Within r2SCAN, cubic Co2 Ge1 Li1 (space group Fm-3m, cubic) is found to have a largest atomic moment of 0.60 μB, a magnetisation of 0.00 T, a size of the spin polarisation at Fermi level of 0.00 % and a lead of parallel spins over the best other order of -6 meV per magnetic atom. Within r2SCAN, trigonal B12 Ce1 In9 O36 Sc2 (space group P312, trigonal) (remark: the magnetic order is undecided) is found to have a largest atomic moment of 0.96 μB, a magnetisation of 0.02 T and a lead of parallel spins over the best other order of 0.0 meV per magnetic atom. fluorite-type CoF2 was studied in r2SCAN+U, where its largest atomic moment equals 2.71 μB, its magnetisation equals 0.00 T and its lead of parallel spins over the best other order equals -10 meV per magnetic atom. When CoF2 (P42/mnm) is measured, the ordered moment is 2.57 μB (for Co, at a low temperature). Within r2SCAN, hexagonal Ir3 Ni1 (space group P63/mmc, hexagonal) is found to have a largest atomic moment of 0.97 μB, a magnetisation of 0.57 T, a size of the spin polarisation at Fermi level of 27 % and a lead of parallel spins over the best other order of 34 meV per magnetic atom.